DFT results

| crystal | symmetry | system | method | remark | result | experiment |
|---|---|---|---|---|---|---|
| InSbSe3 | - | mercury at the indium position (HgIn) in a sheet, 1/4 substitution | PET-OMat-S (machine-learned potential) | - | substitution energy E_sub 1.33 eV | - |
| zirconium tungsten titanium telluride Zr2WTiTe8 | P-1 | tantalum at the zirconium position (TaZr), 1/6 substitution | rVV10 | - | substitution energy E_sub 1.52 eV | - |
| Ti-Al compound TiAl2 | Cmmm | zirconium at the titanium position (ZrTi), 1/12 substitution | r2SCAN meta-GGA | - | average DOS within approximately ±0.4 eV of the Fermi level 0.440 states/eV per atom | - |
| Zr-Pd-Sn compound ZrPdSn | P63/mmc | (10-10) face, 12.1 Å thick | DFT (PBEsol) | - | E_vac − EF 4.82 eV | - |
| Mn-Au-Ag compound MnAuAg | I4mm | (100) face, 5.0 Å thick | DFT (PBEsol) | - | average nearest-neighbor distance 2.699 angstrom; distance between the top and bottom atomic planes of the slab 3.333 angstrom; minimum atomic pair distance r_min 2.677 angstrom | - |
| Zr-Ga-Sn compound Zr5GaSn2 | I4/mcm | (100) face, 11.1 Å thick | HSE06 hybrid DFT | - | calculated Eg 0.00 eV | - |
| Ga5N2PAs2 | R3m | silicon at the arsenic position (SiAs) (site 2 of 2), 1/8 substitution | mBEEF | doubtful: it includes the strain energy of another functional's geometry | substitution energy E_sub 1.24 eV | - |
| ruthenium platinum nickel germanide Ru3PtNi3Ge4 | P3m1 | neutral antisite ruthenium on the germanium sublattice (RuGe) (8-fold site), vs. pure elements, 33 atoms/cell | MACE-MPA-0 (machine-learned potential) | - | defect formation energy 1.72 eV | - |
| Rb2SiH5F (100) | I4mm | 11.4 Å thick | HSEsol | - | IP 4.92 eV | - |
| Ba-Ga-Al compound BaGaAl | P-6m2 | (11-20) face, 4.4 Å thick | r2SCAN+D3(BJ)-ATM | - | surface energy per unit area 0.83 J/m^2 | - |
| strontium palladium antimonide SrPdSb | P63/mmc | (11-20) face, 4.5 Å thick | PET-OMat-S (machine-learned potential) | - | surface energy per unit area 0.68 J/m^2 | - |
| Hf2PSe2 | R-3m | sheet, 1 layer | rVV10 | - | formation energy -1.18 eV per atom | - |
| Fe-Co-Ni compound Fe5Co4Ni | P4/m | - | DFT (PBEsol) | - | magnetic moment per atom 2.12 μ_B/atom | Fe5Co4Ni (alloy, Im-3m): saturation moment per atom = 2.126 μB (300 K, VSM saturation at room temperature) |
| Ba-Ga compound BaGa3 | P63/mmc | (10-11) face, 3.6 Å thick | r2SCAN+D3(BJ) | - | IP 3.89 eV | - |
| Fe-Pt-Pd-Ni compound Fe5Pt3PdNi | P4mm | (110) face, 3.8 Å thick | EAM (force field) | - | surface energy per unit area 2.36 J/m^2 | - |
| Ba-Sr-Ca compound Ba7Sr4Ca | P-3m1 | lanthanum at the strontium position (LaSr) (site 1 of 2), 1/16 substitution | r2SCAN meta-GGA | doubtful | cell spin magnetic moment 0.483 Bohr magnetons; largest local spin magnetic moment μ_spin 0.315 Bohr magnetons | - |